Calculated properties

crystal & symmetry & case & functional & calculated direct band gap [eV] & observed \\
\hline
tetragonal Mg2SrN2 & P4mm, No. 99 & uniaxial [100] strain of -1% & B3LYP & 2.884 & - \\
KI & Fm-3m & at 1.5 GPa & HSE06@PBE & 5.069 & KI (Fm-3m) at ambient pressure: band gap = 6.17 eV \\
orthorhombic ordered Mg0.8Cd0.2O & Immm, No. 71 & - & HSE06@PBE & 4.462 & - \\
orthorhombic TiZr2HfO8 & Cmmm, No. 65 & ε_biax = -3% in the (001) plane & HSE & 4.241 & - \\
orthorhombic germanium monosulfide & Pnma, No. 62 & +2.4% (100) biaxial strain, out-of-plane dimension fixed & HSE06@PBE & 2.112 & unstrained GeS (Pnma): smallest direct gap = 1.6 eV (single crystal, room-temperature absorption) \\
CaSrSn2Se6 & Imm2 & - & HSEsol & 0.408 & - \\
orthorhombic GaCuSeTe & I212121, No. 24 & - & HSE & 1.265 & GaCuSeTe (I-42d): band gap = 1.4 eV (film, optical transmittance and reflectance) \\
hexagonal ordered Ge1.5Si1.5N4 & P-6, No. 174 & uniaxial [0001] strain of +3% & GGA-PBEsol & 3.026 & - \\
Cs2PdBr4 & P4/mmm & - & RPBE & 1.378 & - \\
Hf3TiSe8 & P-4m2 & - & HSEsol & 0.701 & - \\
monoclinic Cd4HgS3Se2 & Cm, No. 8 & in the HgZn4S3Se2 lattice & HSE & 1.422 & - \\
rhombohedral chromia & R-3c, No. 167 & ε_biax = +1% in the (0001) plane & LDA & 1.432 & Cr2O3 (corundum, R-3c): smallest direct gap = 3.2 eV (film, 300 K, UV-Vis-IR absorption) \\